DFT results

At the PET-OMat-S (machine-learned potential) level, AlPd7 (Fm-3m) shows a polycrystalline shear modulus in the Voigt-Reuss-Hill approximation of 41.71 GPa, a Hill-averaged Young's modulus of 115.2 GPa, a second-order elastic constant C11 of 187.9 GPa, a second-order elastic constant C12 of 148.8 GPa, a second-order elastic constant C44 of 68.85 GPa and a Poisson's ratio (Voigt–Reuss–Hill average) of 0.381.
According to GFN1-xTB (tight binding), Sn2Ge3 (R-3m) has an atomic volume of 27.9 Å³/atom.
According to HSE06+D3(BJ), Ga2O6SiZn (P-3m1) (remark: doubtful: it includes the strain energy of another functional's geometry) has a formation enthalpy of -1.89 eV per atom.
At the r2SCAN+SOC level, BHfSTi (P63mc) shows an average DOS within approximately ±0.2 eV of the Fermi level of 0.434 states/eV per atom.
According to r2SCAN, LaNbS4 (P2/c) (remark: doubtful) has a m_h* (harmonic average over directions) of 0.619 m0.
According to r2SCAN+D3(BJ), TiSnPtSe6 (P3m1) (+2.4% biaxial strain in the (0001) plane) has an a of 3.793 Å, a lattice parameter c of 17.12 Å, a density ρ of 6.501 g/cm3, an average nearest-neighbour interatomic distance of 2.612 Å, a min. Sn–1NN distance of 2.701 Å and a distance from tin to the furthest atom in its first coordination sphere of 2.706 Å.
At the WC level, Rh2Sn3Ge (Fmm2) shows an average DOS within approximately ±0.2 eV of the Fermi level of 0.416 states/eV per atom.
At the HSE06 level, CdTi2 (P63/mmc) shows an atomic volume of 18.5 Å³/atom. In the lab, CdTi2 (I4/mmm) shows a volume of 18.36 Å³/atom (diffraction).